First-principles data

[GGA-PBE] ordered Hf₀.₅Ti₀.₅O₂ (No. 119), at 5 gigapascals: cell volume per atom = 13 Å^3/atom
[MACE-MPA-0 (machine-learned potential)] Si₂P₂O (No. 36), biaxial ε∥ = -1%, (001) plane: cell volume per atom = 19 Å^3/atom
[PBE+U] NaYVO₄ (No. 57): cell volume per atom = 13 Å^3/atom
[GGA-PBE] CoPd (No. 221): cell volume per atom = 14 Å^3/atom
[GGA-PBE] SrFe₃Ge (No. 129): cell volume per atom = 18 Å^3/atom
[CHGNet 0.3.0 (machine-learned potential)] auricupride (AuCu₃): cell volume per atom = 13 Å^3/atom; vs experiment: volume 13.08 Å³/atom (diffraction)
[r²SCAN] Sr₂ZrRuO₆ (No. 87), at 3 gigapascals: cell volume per atom = 13 Å^3/atom
[GGA-PBEsol] thortveitite-type In2Ge2O7 (C2/m), at 6 GPa: cell volume per atom = 13 Å^3/atom; vs experiment: In2Ge2O7 (C2/m) at ambient pressure: volume 12.73 Å³/atom (300 K, diffraction)